Computed values

potarite (PdHg) [P4/mmm], pH: 13, window: potential
functional: a Pourbaix diagram (r²SCAN, with tabulated energies of ions and oxides)
energy above the Pourbaix hull at pH = 13 and E = 1 V: 0.15 eV atom⁻¹
mole fraction of constituent elements other than O and H leached or evolved as gas at 1 V, pH 13: 50 %
volume of oxygen-bearing solid decomposition products relative to the original volume at 1 V and pH 13: 0.7
E_min for stability in water (pH 13): -0.48 V
upper potential limit of stability in water at pH 13: 0.93 V